According to r2SCAN, tetragonal Mo3Ag2Si5 (P4/nmm, No. 129) has a volume of 14.4 Å³ per atom. At the LDA level, hexagonal CaCuBi (P63/mmc, No. 194) (compare: mixture) shows a volume in LDA of 22.95 Å³ per atom and a formation energy in LDA of -0.523 eV per atom. At the r2SCAN+rVV10 level, Zn2GaO3(NO3) (P21/c) shows a formation energy of -1.29 eV per atom. According to r2SCAN, an orthorhombic GaTi4SbO12(010) slab (Immm, No. 71) has a surface energy of 1.06 J/m². At the r2SCAN+rVV10 level, h-boron nitride shows a volume of 8.8 Å³ per atom. As measured, it has a volume of 9.04 Å³/atom (diffraction). At the r2SCAN+rVV10 level, monoclinic CuPtS2 (P2/m, No. 10) shows a density of 7.51 g/cm³ and a cohesive energy of 4.36 eV/atom. At the r2SCAN level, CuGa2VN4 (Pmn21) shows a volume of 11.2 Å³ per atom. According to r2SCAN, cubic Ba3Os4O12 (Im-3m, No. 229) has a largest atomic moment of 0.82 μB, a magnetisation of 0.00 T, a size of the spin polarisation at Fermi level of 0.00 % and a lead of parallel spins over the best other order of -44.1 meV per magnetic atom. At the HSE06 level, cubic CaCu3O4 (Pm-3n, No. 223) shows a volume of 10.8 Å³ per atom. At the HSE06 level, cubic Na7LiCa8As8 (F-43m, No. 216) shows a formation energy of -0.97 eV per atom. According to r2SCAN, tetragonal NbFe2Rh3 (P4/mmm, No. 123) (remark: the magnetic order is undecided) has a magnetic moment of 0.00 μB per atom. At the r2SCAN level, hexagonal Ho3Mn6Fe7B2 (P6/mmm, No. 191) (remark: 4f moments left out; the magnetic order is undecided) shows a largest atomic moment of 2.90 μB, a magnetisation of 1.55 T, a size of the spin polarisation at Fermi level of 55 % and a lead of parallel spins over the best other order of 1 meV per magnetic atom. At the r2SCAN+rVV10 level, triclinic Cu5InTe4 (P-1, No. 2) shows a density of 6.77 g/cm³, an energy above competing phases of 27 meV/atom, a cohesive energy of 3.48 eV/atom and a states at Fermi level of 0.27 per eV per atom. At the G0W0@r2SCAN (with r2SCAN's spin-orbit coupling added) level, cubic cesium antimonide shows a computed least direct gap by G0W0 with spin-orbit coupling of 2.05 eV and a computed excess of the least direct gap over the band gap by G0W0 with spin-orbit coupling of 0.28 eV. At the r2SCAN+rVV10 level, monoclinic YSn2S3Cl (Cm, No. 8) shows a shear modulus of 21 GPa and a Young's modulus of 52 GPa. According to r2SCAN, trigonal Li2Ti3Bi2Te2 (P-3m1, No. 164) has a density of 6.48 g/cm³, an energy above competing phases of 100 meV/atom, a cohesive energy of 3.51 eV/atom and a states at Fermi level of 0.09 per eV per atom. According to r2SCAN+rVV10, triclinic CuSn3As5 (P1, No. 1) (without spin polarization) has a density of 5.67 g/cm³, a cohesive energy of 3.36 eV/atom and a states at Fermi level of 0.016 per eV per atom. At the r2SCAN+U level, Lu2NiO4 (Fd-3m) shows a computed least direct gap of 2.90 eV. At the r2SCAN+rVV10 level, monoclinic GeNbO4 (C2/m, No. 12) shows a volume of 10.5 Å³ per atom. At the r2SCAN level, orthorhombic Fe6Pd (Pmmm, No. 47) shows a volume of 12.4 Å³ per atom. According to r2SCAN, C14 Ti2Ni3Si has a formation energy of -0.64 eV per atom. According to r2SCAN, tetragonal Be15SiB2C6 (P-4m2, No. 115) has a density of 2.47 g/cm³, an energy above competing phases of 40 meV/atom and a cohesive energy of 5.18 eV/atom. According to r2SCAN, hexagonal Pd6Sn2Ge (P-6, No. 174) has a magnetic moment of 0.00 μB per atom. At the HSE06 with spin-orbit coupling level, orthorhombic Cs3Ba2SrBi3 (Amm2, No. 38) shows a computed band gap of 0.36 eV. At the r2SCAN level, Sc2IrO5 (C2/c) shows a magnetic moment of 0.00 μB per atom. According to r2SCAN+rVV10, hexagonal InBS3 (P61, No. 169) has a formation energy of -0.58 eV per atom. At the r2SCAN level, orthorhombic TaGe9 (Pmma, No. 51) shows a magnetic moment of 0.00 μB per atom. At the r2SCAN+U level, rhombohedral CaCu3GeTc3O12 (R-3, No. 148) shows a largest atomic moment of 1.50 μB, a magnetisation of 0.00 T and a lead of parallel spins over the best other order of -158 meV per magnetic atom. According to r2SCAN, trigonal SrMn3S4 (P3121, No. 152) has a formation energy of -1.40 eV per atom. At the PET-MAD, by classical dynamics level, Ag2BiGeO5 (P-1) (temperature: 1000) shows a mean linear thermal expansion from 300 K to 1000 K in dynamics under a universal potential of 15.2 10⁻⁶/K. According to r2SCAN, rhombohedral Zn3In2N4 (R-3m, No. 166) has a formation energy of -0.01 eV per atom. According to r2SCAN, rhombohedral Cd3AsI3 (R3m, No. 160) has a shear modulus of 9 GPa and a Young's modulus of 22 GPa.